Computed values

Task: estimate the HSE06 result for B3 Ca4 Gd1 O10 in Cm.
Answer: maximum on-site magnetic moment 6.85 μB, spontaneous magnetization 0.00 T and energy gain of the FM state over the most stable alternative spin configuration -1 meV per magnetic atom

Q: What does r²SCAN+U+rVV10 give for Ta2VO6 in P42/mnm?
A: The maximum on-site magnetic moment is 2.13 μB, the spontaneous magnetization is 0.00 T and the energy gain of the FM state over the most stable alternative spin configuration is -10 meV per magnetic atom.

Q: What does r2SCAN give for Fe1 Ir5 in C2/m?
A: The maximum on-site magnetic moment is 3.17 μB, the spontaneous magnetization is 0.00 T, the magnitude of the spin polarization at the Fermi level is 0.00 % and the energy gain of the FM state over the most stable alternative spin configuration is -61 meV per magnetic atom.

Task: estimate the r2SCAN result for Co6 Fe5 Ge1 in Immm.
Answer: maximum on-site magnetic moment 3.14 μB, spontaneous magnetization 2.14 T, magnitude of the spin polarization at the Fermi level 4 % and energy gain of the FM state over the most stable alternative spin configuration 161 meV per magnetic atom

Task: estimate the r²SCAN+rVV10 result for Mg3Hg12RuS16 in Fmm2.
Answer: maximum on-site magnetic moment 1.26 μB and spontaneous magnetization 0.00 T

Q: What does r2SCAN give for Co4 Fe3 in I4/mmm?
A: The maximum on-site magnetic moment is 3.06 μB, the spontaneous magnetization is 2.36 T, the magnitude of the spin polarization at the Fermi level is 25 % and the energy gain of the FM state over the most stable alternative spin configuration is 93 meV per magnetic atom.

Q: What does r2SCAN give for Gd2Co2Hg in Cmmm?
A: The maximum on-site magnetic moment is 7.26 μB, the spontaneous magnetization is 1.41 T, the magnitude of the spin polarization at the Fermi level is 31 % and the energy gain of the FM state over the most stable alternative spin configuration is -90 meV per magnetic atom.

Task: estimate the r2SCAN result for B2 C2 Ce1 in P4/mbm (remark: the magnetic order is undecided).
Answer: maximum on-site magnetic moment 0.86 μB, spontaneous magnetization 0.00 T, magnitude of the spin polarization at the Fermi level 0.00 % and energy gain of the FM state over the most stable alternative spin configuration -1 meV per magnetic atom
When it is measured, the ordered moment is 1.5 μB (for Ce, 4.7 K, neutron powder diffraction).

Q: What does r2SCAN give for Mn1 N16 Pt7 in R-3?
A: The maximum on-site magnetic moment is 2.90 μB, the spontaneous magnetization is 0.00 T and the energy gain of the FM state over the most stable alternative spin configuration is -10 meV per magnetic atom.

Q: What does r2SCAN give for Al1 Mg2 Tm3 in P4/mmm (remark: 4f moments left out; the magnetic order is undecided)?
A: The maximum on-site magnetic moment is 0.11 μB, the spontaneous magnetization is 0.03 T, the magnitude of the spin polarization at the Fermi level is 3 % and the energy gain of the FM state over the most stable alternative spin configuration is 3 meV per magnetic atom.

Q: What does r2SCAN give for Rh2CoSn in I4/mmm?
A: The maximum on-site magnetic moment is 2.13 μB, the spontaneous magnetization is 0.55 T and the magnitude of the spin polarization at the Fermi level is 21 %.
When it is measured, the saturation moment per atom is 0.61 μB.

Task: estimate the r²SCAN+rVV10 result for Cu4MnTe4 in I-42m.
Answer: maximum on-site magnetic moment 4.00 μB, spontaneous magnetization 0.21 T, magnitude of the spin polarization at the Fermi level 31 % and energy gain of the FM state over the most stable alternative spin configuration 30 meV per magnetic atom

Q: What does r2SCAN give for Cs12RhIr3F28 in Immm (remark: the magnetic order is undecided)?
A: The maximum on-site magnetic moment is 0.54 μB, the spontaneous magnetization is 0.05 T and the energy gain of the FM state over the most stable alternative spin configuration is 0.0 meV per magnetic atom.

Task: estimate the r2SCAN result for C18 Cr1 Rh17 V36 in P-6m2.
Answer: maximum on-site magnetic moment 2.76 μB, spontaneous magnetization 0.02 T, magnitude of the spin polarization at the Fermi level 3 % and energy gain of the FM state over the most stable alternative spin configuration 5 meV per magnetic atom

Q: What does r2SCAN give for Mg16 O24 Sr7 Tl1 in Fmmm?
A: The maximum on-site magnetic moment is 0.20 μB, the spontaneous magnetization is 0.00 T and the energy gain of the FM state over the most stable alternative spin configuration is -1 meV per magnetic atom.

Task: estimate the r2SCAN result for Mg3Al4Mo(HPO4)4(PO4)4·8H2O in P1 (remark: the magnetic order is undecided).
Answer: maximum on-site magnetic moment 1.19 μB, spontaneous magnetization 0.03 T and energy gain of the FM state over the most stable alternative spin configuration 0.0 meV per magnetic atom

Q: What does r2SCAN give for Co1 Ga2 Ni1 in Fm-3m?
A: The maximum on-site magnetic moment is 1.18 μB, the spontaneous magnetization is 0.33 T, the magnitude of the spin polarization at the Fermi level is 23 % and the energy gain of the FM state over the most stable alternative spin configuration is 35 meV per magnetic atom.

Q: What does r2SCAN give for Sc3 Zr2 in C2/m (remark: the magnetic order is undecided)?
A: The maximum on-site magnetic moment is 0.33 μB, the spontaneous magnetization is 0.13 T, the magnitude of the spin polarization at the Fermi level is 2 % and the energy gain of the FM state over the most stable alternative spin configuration is 1 meV per magnetic atom.

Task: estimate the r²SCAN+U result for Sr8Cu8BrF31 in Cm (remark: the magnetic order is undecided).
Answer: maximum on-site magnetic moment 0.81 μB, spontaneous magnetization 0.00 T and energy gain of the FM state over the most stable alternative spin configuration -1 meV per magnetic atom

Task: estimate the r2SCAN result for Al5 Mn1 in R-3c.
Answer: maximum on-site magnetic moment 3.08 μB, spontaneous magnetization 0.00 T, magnitude of the spin polarization at the Fermi level 0.00 % and energy gain of the FM state over the most stable alternative spin configuration -134 meV per magnetic atom

Task: estimate the r²SCAN+rVV10 result for Co2 Sb1 Te1 in P-6m2.
Answer: maximum on-site magnetic moment 1.48 μB, spontaneous magnetization 0.43 T, magnitude of the spin polarization at the Fermi level 47 % and energy gain of the FM state over the most stable alternative spin configuration 24 meV per magnetic atom

Task: estimate the r2SCAN result for In1 O4 Os1 in P2<sub>1</sub>/c.
Answer: maximum on-site magnetic moment 1.20 μB, spontaneous magnetization 0.00 T and energy gain of the FM state over the most stable alternative spin configuration -181.5 meV per magnetic atom

Q: What does r2SCAN give for V3MoO6 in R32 (remark: the magnetic order is undecided)?
A: The maximum on-site magnetic moment is 1.51 μB and the spontaneous magnetization is 0.45 T.

Q: What does r2SCAN give for Sb1 Sc1 Zr2 in I-4 (remark: the magnetic order is undecided)?
A: The maximum on-site magnetic moment is 0.21 μB, the spontaneous magnetization is 0.07 T, the magnitude of the spin polarization at the Fermi level is 26 % and the energy gain of the FM state over the most stable alternative spin configuration is 3 meV per magnetic atom.